HSE06 hybrid DFT predicts that B6C in #166 has a volume of 7.7 Å³/atom. In experiments on B6C (Cmcm), the volume is 8.21 Å³/atom (diffraction).
optB88-vdW predicts that Ag2ZnSnS4 in I-42m has a volume of 23.4 Å³/atom.
r2SCAN+SOC gives SnTi3 in #221 (+1.6% biaxial strain in the (001) plane) a volume of 18.0 Å³/atom.
DFT-LDA gives TiSi in Fm-3m a volume of 15.6 Å³/atom.
DFT (PBEsol) predicts that NbRh4Al5 in P4/mmm has a volume of 13.8 Å³/atom.
SevenNet-l3i5 (machine-learned potential) gives open-framework Si (Si24) (+1.6% uniaxial strain along [010]) a volume of 22.2 Å³/atom. Measurements on unstrained Si (Fd-3m) find a volume of 20.02 Å³/atom (300 K, diffraction).
Stillinger-Weber (force field) gives Hg2Cd5S6Se in #44 (+2% uniaxial strain along [100]) a volume of 25.6 Å³/atom.
CHGNet 0.3.0 (machine-learned potential) gives ZnFeLa2O6 in #148 (at 20 GPa) a volume of 11.0 Å³/atom.
WC predicts that Ba2TaSnO6 in P4/mmm has a volume of 14.4 Å³/atom.
EAM (force field) gives WMo2Ta6Ti3 in #71 a volume of 17.2 Å³/atom.
r2SCAN meta-GGA gives ordered Ba0.5Sr0.5Au2AgZn2 in #12 (at 6 GPa) a volume of 19.8 Å³/atom.
HSE06 hybrid DFT predicts that Ta2Al in P63/mmc has a volume of 17.0 Å³/atom.
DFT (PBEsol) gives Ag2BaGe3 in #191 a volume of 21.6 Å³/atom.
DFT (PBEsol) predicts that Ag (+0.75% biaxial strain in the (110) plane) has a volume of 16.8 Å³/atom. As measured, unstrained Ag (Fm-3m) has a volume of 17.06 Å³/atom (diffraction).
r2SCAN meta-GGA gives Y3SbS2 in #71 a volume of 24.1 Å³/atom.
DFT-LDA predicts that SnS in #156 (remark: doubtful: it relaxed to a cell whose proportions differ from the given one's by over 8%) has a volume of 24.2 Å³/atom. Experiment gives SnS (Pnma) a volume of 24.31 Å³/atom (diffraction).
SCAN gives TiNbMoRu in F-43m a volume of 15.5 Å³/atom.
MACE-MPA-0 (machine-learned potential) predicts that Ti2Cd in Fmmm has a volume of 18.3 Å³/atom. Measurements on Ti2Cd (I4/mmm) find a volume of 18.36 Å³/atom (diffraction).
optB88-vdW gives Sr2SI2 in #164 a volume of 37.4 Å³/atom.
MS2 predicts that MgZrGa2 in P4/mmm has a volume of 17.7 Å³/atom.
DFT (PBEsol) predicts that LaYGa2In2 in P-3m1 has a volume of 23.5 Å³/atom.
HSE03 gives In4AuNiCa2 in #38 a volume of 22.8 Å³/atom.
CHGNet 0.3.0 (machine-learned potential) predicts that Fe2Al3Ga in C2 has a volume of 13.0 Å³/atom.
DFT (PBEsol) predicts that wurtzite BeO in #186 (-0.75% uniaxial strain along [0001]) has a volume of 6.9 Å³/atom. As measured, unstrained BeO (P63mc) has a volume of 6.90 Å³/atom (diffraction).
DFT-LDA predicts that Y2Se3 in #166 has a volume of 26.6 Å³/atom.
r2SCAN+SOC predicts that Y2ZnIn in Fm-3m (+1% biaxial strain in the (110) plane) has a volume of 25.1 Å³/atom.
SevenNet-0+D3(BJ) (machine-learned potential) predicts that BeS in #164 (-1% biaxial strain in the (0001) plane) has a volume of 15.7 Å³/atom.
HSEsol gives Ba2OS in #166 a volume of 25.6 Å³/atom.
DFT (PBEsol) gives CsCl-type YRh a volume of 19.3 Å³/atom. Experimentally, YRh (Pm-3m) has a volume of 19.77 Å³/atom (diffraction).
r2SCAN meta-GGA predicts that InKH2 in #63 (remark: doubtful: two programs disagree under PBEsol) has a volume of 21.7 Å³/atom.
HSE06 hybrid DFT gives Heusler Co2MnGa in Fm-3m (remark: doubtful) a volume of 13.5 Å³/atom.
PBEsol+D3 gives ordered Mg0.75Cd0.25O in #47 (+0.75% uniaxial strain along [100]) a volume of 10.4 Å³/atom.